Compound & Symmetry & Theory & K_0 [GPa] & lab value \\
\hline
LaCoCu2 & R3m & PET-OMat-S (machine-learned potential) & 76 & - \\
InAl2P2As & No. 44 & PET-OMat-S+D3(BJ) (machine-learned potential) & 75 & - \\
KN3 & No. 166 & PET-OMat-S+D3(BJ) (machine-learned potential) & 19 & KN3 (I4/mcm): bulk modulus = 18.6 GPa (powder, X-ray equation of state) \\
Cu6Se3S & No. 146 & MACE-MPA-0 (machine-learned potential) & 55 & - \\
MgBePN3 & No. 8 & PET-OMAD-S (machine-learned potential) & 171 & - \\
HgZn2Se3 & No. 5 & PET-OMat-S (machine-learned potential) & 42 & - \\
InGa2Al3Sb6 & No. 156 & GGA-PBEsol & 50 & - \\
Ta4VN5 & P-6m2 & GGA-PBEsol & 357 & - \\
Al4PAs2Sb & No. 111 & GFN1-xTB (tight binding) & 71 & - \\
Sn5Se6 & No. 12 & GGA-PBEsol & 44 & - \\
Mg6NiPtPd4 & No. 139 & GGA-PBEsol & 110 & - \\
RhCd2 & No. 123 & HSE03 & 93 & - \\
La2Ga2O2Se3S & No. 26 & GGA-PBEsol & 76 & - \\
Ti3Zn2In & No. 123 & GGA-PBEsol & 118 & - \\
MgPt2Cd & No. 139 & HSE & 144 & - \\
Pb3CdSn2S6 & C2/m & SevenNet-l3i5 (machine-learned potential) & 26 & - \\
CaPdLiZn & R3m & GGA-PBEsol & 43 & - \\
CsKSb2SSe3 & No. 1 & LDA & 15 & - \\
La5YSnSiC2 & No. 71 & HSE & 71 & - \\
SrMgOTe & No. 186 & vdW-DF2 & 43 & - \\
Cu2ZnI4 & No. 111 & GGA-PBEsol & 28 & - \\
AuRhO2 & No. 194 & LDA & 213 & - \\
Rh2CuSi & No. 123 & GGA-PBEsol & 228 & - \\
RbGaGeBr6 & No. 149 & PET-OMat-S (machine-learned potential) & 13 & - \\